crystal	space group	system	observed	method	remark	result
HfZrGeO6	P3m1	-	-	vdW-DF-cx	-	calculated energy gap 1.95 eV
cesium gold copper chloride CsAuCuCl3	Ama2	-	-	DFT (PBE)	-	mass per unit volume 4.329 g/cm³; ⟨dNN⟩ 2.548 angstrom; lattice constant a 5.932 angstrom; b lattice parameter 14.01 angstrom; length of lattice vector c 9.224 angstrom; first-shell ⟨d⟩ at the Cl site 2.623 angstrom
tetragonal tungsten disilicide	I4/mmm	-3.6% biaxial strain in the (001) plane	WSi2 (hexagonal, P6222): band gap = 0.4 eV (film, thermal gap from intrinsic region above 800 K, metastable phase, sheet resistivity vs temperature)	LAK	-	calculated energy gap 0.00 eV
lithium manganese arsenide LiMnAs	P4/nmm	-	ordered moment = 3.72 μB (for Mn, at 1.6 K, by neutron diffraction, on a powder)	r2SCAN meta-GGA	-	maximum atom-resolved spin moment 3.877 Bohr magnetons
tin nitride (Sn3N4)	P31c	-	-	DFT (PBE)	doubtful: it includes the strain energy of another functional's geometry	formation energy from the elements 0.44 eV per atom
ZnS	P63mc	-1% biaxial strain in the (0001) plane	unstrained ZnS (hexagonal (C6v)): electron mass = 0.28 m_e (single crystal)	DFT (PBEsol)	-	conduction-band effective mass 0.17 mₑ
hafnium zirconium titanium silicide Hf2Zr3Ti3Si8	Pmm2	at 6 GPa	-	r2SCAN meta-GGA	-	lattice constant a 3.711 angstrom; b lattice parameter 7.466 angstrom; length of lattice vector c 9.263 angstrom; mass per unit volume 6.463 g/cm³; ⟨dNN⟩ 2.619 angstrom; min. Hf–1NN distance 2.646 angstrom
TaNbCN	Pm	+2% biaxial strain in the (001) plane	-	PW91	-	volume 11.6 A^3/atom
CuAu-ordered InGaSb2	-	-	-	MACE-MPA-0 (machine-learned potential)	-	softest optical mode frequency at q = 0 (negative if unstable) 50.21 cm⁻¹
Mg2TeS	P-4m2	-	-	TASK	-	calculated minimum vertical band gap 3.578 eV
TaNbC	P3m1	+3% biaxial strain in the (11-20) plane, other dimensions held	-	DFT (PBEsol)	-	total density of states (TDOS) at EF 0.261 states/eV per atom; total energy per atom referenced to zero strain 42.27 meV atom⁻¹; average of the two in-plane principal stresses (tension taken as positive) 15.67 GPa
titanium platinum silicide TiPtSi	F-43m	-1% uniaxial strain along [001]	-	B3LYP	-	calculated energy gap 2.04 eV
ScSbTe3	Cc	-	-	DFT (PBE)	-	direction-averaged hole mass mh (harmonic mean) 0.471 mₑ
Nb2Ti6Si7Ge	Pmmm	-	-	r2SCAN meta-GGA	-	density of states within about 0.4 eV of the Fermi energy 0.551 states/eV per atom
lead sulfide (PbS)	Fm-3m	on the lattice of PbSe	unstrained PbS (Fm-3m): Poisson's ratio = 0.276 (isotropic average of measured elastic constants)	DFT-LDA	-	Poisson's ratio (Hill) 0.207
Sr2HfTiO6	Fm-3m	-	-	SevenNet-0+D3(BJ) (machine-learned potential)	-	volume 13.0 A^3/atom